Al₄GaSiY₂ in Amm2 was studied in DFT-PBEsol, where its volume per atom equals 18.5 A^3/atom.
hexagonal C40 Si₂Ti (at 1.5 GPa) was studied in DFT (LDA), where its volume per atom equals 13.4 A^3/atom. When Si2Ti (Fddd) at ambient pressure is measured, the volume is 14.14 Å³/atom (diffraction).
Within DFT-PBEsol, AgNi₃SbSn₂ in Cm (-1.5% biaxial strain in the (100) plane) is found to have a volume per atom of 16.7 A^3/atom.
C₆H₁₄P₄O₄Te₂ in P1̄ (-1.2% biaxial strain in the (001) plane) was studied in rVV10, where its volume per atom equals 13.5 A^3/atom.
Within DFT (r2SCAN), AlIn₄N₃Sb₂ in Cm is found to have a volume per atom of 20.7 A^3/atom.
Within MS0, CuO in P4₂/mmc is found to have a volume per atom of 10.9 A^3/atom. In experiments on CuO (C2/c), the volume is 10.13 Å³/atom (diffraction).
Within MACE-MPA-0 (machine-learned potential), GaIn₂PSb₂ in I4̄m2 is found to have a volume per atom of 30.6 A^3/atom.
Ag₃Cu₇ in C2/m was studied in DFT-PBEsol, where its volume per atom equals 13.0 A^3/atom.